{"compound": "K2NiF4-type Ca2GeO4", "space_group": "I4/mmm", "method": "HSE06", "theoretical lowest direct bandgap [eV]": 5.61}
{"compound": "LiRhF₄", "space_group": "#65", "method": "HSE06", "theoretical lowest direct bandgap [eV]": 3.84}
{"compound": "BiI2Cl", "space_group": "C2/m", "method": "HSE06", "theoretical lowest direct bandgap [eV]": 2.56}
{"compound": "arsenic trihydroxide (H₃AsO₃)", "space_group": "#161", "method": "HSE06", "theoretical lowest direct bandgap [eV]": 5.79}
{"compound": "monoclinic dilithium carbonate", "experiment": "optical gap 7.5 eV (roughly, between 7.1 and 7.6 eV by the onset's assumed shape, at 295 K, by reflection electron energy loss spectroscopy), density 2.11 g/cm³ (273 K)", "method": "HSE06+D3", "theoretical lowest direct bandgap [eV]": 7.39, "volumetric mass density [g/cm³]": 2.19, "energy above the convex hull of competing phases [meV per atom]": -233}
{"compound": "Pb₂SnGeTe₄", "space_group": "#65", "method": "HSE06", "theoretical lowest direct bandgap [eV]": 0.64}
{"compound": "CuGa₂S₃Br", "space_group": "#8", "method": "HSE06", "theoretical lowest direct bandgap [eV]": 2.20}
{"compound": "chalcopyrite zinc germanium diphosphide", "experiment": "smallest direct gap 2.37 eV (chalcopyrite, 298 K)", "method": "HSE06", "theoretical lowest direct bandgap [eV]": 2.04}
{"compound": "AlOBr", "space_group": "P21/c", "method": "HSE06", "theoretical lowest direct bandgap [eV]": 4.81}
{"compound": "anti-Ruddlesden-Popper Sr₄P₂O", "method": "r2SCAN", "theoretical lowest direct bandgap [eV]": 1.64}
{"compound": "BaSr₂TiO₅", "space_group": "#71", "method": "HSE06", "theoretical lowest direct bandgap [eV]": 4.31}
{"compound": "lutetium orthoborate (LuBO₃)", "space_group": "#12", "method": "HSE06", "theoretical lowest direct bandgap [eV]": 6.31}